Simulation summary

Crystal; Space group; System; Functional; Remark; Result; measured
monoclinic ordered Sb₂SSe₁.₅Te₀.₅; Pm; -; HSE06+D3(BJ); doubtful: it includes the strain energy of another functional's geometry; formation enthalpy -0.2 eV atom⁻¹; -
monoclinic SnPb₅S₂Se₄; C2/m; -; r2SCAN; doubtful; electron effective mass m* 0.14 m_e; -
hexagonal ScMnSnN (scandium manganese tin nitride); P6̄m2; -; PBEsol; -; mean atomic volume 15 Å³/atom; -
rhombohedral Zn₆S₃Se₂Te; R3m; -; r2SCAN; -; "lattice constant a 3.963 Å; lattice constant c 58.37 Å; density 4.856 g/cm3; mean nearest-neighbour distance 2.387 Å"; -
BaNiO2; P3121; spins up-up-down; r2SCANh; -; net magnetic moment μ 0.2 μB per atom; -
orthorhombic CS₂; Cmce; at 2 GPa; MS1; doubtful; electron effective mass m* 0.84 m_e; -
sinoite (Si₂N₂O); -; -; PBEsol; -; mean atomic volume 12 Å³/atom; volume = 11.70 Å³/atom (diffraction)
monoclinic Co₂Ti₃Ge₄ (cobalt titanium germanide); C2/m; -; PET-OMat-S (machine-learned potential); -; "isotropic shear modulus μ (Hill approximation) 59.79 GPa; isotropic Young's modulus in the Voigt–Reuss–Hill (VRH) scheme 156.5 GPa; Poisson's ratio (Hill) 0.308; vL (polycrystal) 5.614 km/s; vt (polycrystal) 2.954 km/s; Debye temperature from elastic constants 400.0 K"; -
orthorhombic ordered Zn₀.₂₅Cd₀.₇₅Se₀.₂₅Te₀.₇₅; Amm2; -; HSE06; -; "calculated direct gap Eg,dir 1.470 eV; directionally averaged hole effective mass (harmonic mean) 0.246 m_e"; -
monoclinic Zr₂Au₄Ga₃ intermetallic; C2/m; -; r2SCAN+SOC; doubtful: it includes the strain energy of another functional's geometry; formation enthalpy -0.5 eV atom⁻¹; -
monoclinic Na₂AuGaF₆ (sodium gold gallium fluoride); C2/m; +1% biaxial strain in the (100) plane; r2SCAN; doubtful; directionally averaged hole effective mass (harmonic mean) 5.172 m_e; -
Fe₂AlB₂ MAB phase; -; +2.4% uniaxial strain along [100]; r2SCAN; -; "lattice constant a 2.961 Å; unit-cell parameter b 10.88 Å; lattice constant c 2.848 Å; density 5.803 g/cm3; mean nearest-neighbour distance 2.008 Å; minimum first-shell coordination distance d_min of B 1.759 Å"; Fe2AlB2 (orthorhombic Fe2AlB2 type, Cmmm): a = 2.926, b = 11.025, c = 2.871 Å (300 K, X-ray powder diffraction, on the paper's own axes)
monoclinic SeOCl₂; P2₁/m; at 2 GPa; BLYP+D3; -; mean atomic volume 21 Å³/atom; -
triclinic C₁₀H₈BF₂N₂; P1̄; -; rVV10; -; "density 1.559 g/cm3; mean nearest-neighbour distance 1.182 Å; lattice constant a 6.728 Å; unit-cell parameter b 8.237 Å; lattice constant c 8.255 Å; average first-shell bond length around the F site 1.422 Å"; -
rhombohedral SnSe₂ (tin selenide); R3̄m; -; LDA; -; calculated direct gap Eg,dir 0.622 eV; SnSe2 (CdI2 type, P-3m1): smallest direct gap = 1.62 eV (single crystal, 300 K, forbidden direct transitions, optical absorption edge)
FeIr2Zn; P4/mmm; -; SOGGA; not the ground state; "elastic modulus C12 108.4 GPa; elastic modulus C13 211.4 GPa; elastic modulus C33 340.4 GPa; elastic modulus C44 134.4 GPa; largest on-site spin moment 1.581 Bohr magnetons; Poisson's ratio (Hill) 0.302"; -